half-Heusler NiSiTi, +1.2% uniaxial strain along [001] by PBEsol -> density 5.303 g cm⁻³, mean nearest-neighbor separation 2.393 Å, shortest bond length from Ni to its first coordination sphere 2.393 Å, distance from Ni to its farthest first-shell neighbor 2.393 Å, mean strain normal to the load axis -0.331 %
BNb [No. 63], on the lattice of WB by RPBE -> density of states within about 0.2 eV of the Fermi energy 0.221 states/eV per atom, average vF 6.327 10⁵ m/s
Ni3Ta [No. 139], on the lattice of TaGa3 by r²SCAN -> computed E_gap 0.00 eV
ordered In0.5Ga0.5N [No. 115], -1.2% uniaxial strain along [001] by PBEsol -> mean strain normal to the load axis 0.460 %
stishovite (SiO2) [P42/mnm], -1.2% uniaxial strain along [110] by PBEsol -> frequency of the lowest Γ-point optical mode (negative values denote imaginary frequencies) 214.2 cm⁻¹, lattice thermal conductivity (κxx + κyy + κzz)/3 at 300 K 92.06 W/m-K, basal-plane (⊥ c) lattice thermal conductivity at T = 300 K 74.97 W/m-K, c-axis lattice thermal conductivity at 300 K 126.2 W/m-K, directionally averaged lattice thermal conductivity at 300 K without isotope scattering 94.30 W/m-K [experiment: unstrained SiO2 (P42/mnm): thermal conductivity 80 W/(m K) (single crystal, 295 K, time-domain thermoreflectance)]
α-Tl by PBE -> density of states within about 0.2 eV of the Fermi energy 0.449 states/eV per atom, average vF 10.51 10⁵ m/s
ZrNbN [P3m1], on the lattice of ZrWN by PBEsol -> phonon-limited basal-plane resistivity at 300 K 36.03 μΩ cm, 300 K lattice-scattering resistivity along c 27.90 μΩ cm, electron-phonon coupling constant λ 0.324, conduction-electron mean free path at 300 K 7.582 nm
RbYS2 [R-3m] by LDA -> compression modulus 52 GPa
NbW [No. 221] by revPBE -> average volume per atom 17.3 Å³ per atom
rock salt CaTe [No. 225] by LDA -> average volume per atom 30.2 Å³ per atom [experiment: volume 31.93 Å³/atom (diffraction)]
AsB3N2 [No. 119], +0.8% biaxial strain in the (001) plane by GFN1-xTB (tight binding) -> computed Eg (direct) 3.366 eV
rock salt MgS by PBEsol+D3 -> average volume per atom 17.1 Å³ per atom [experiment: volume 17.61 Å³/atom (diffraction)]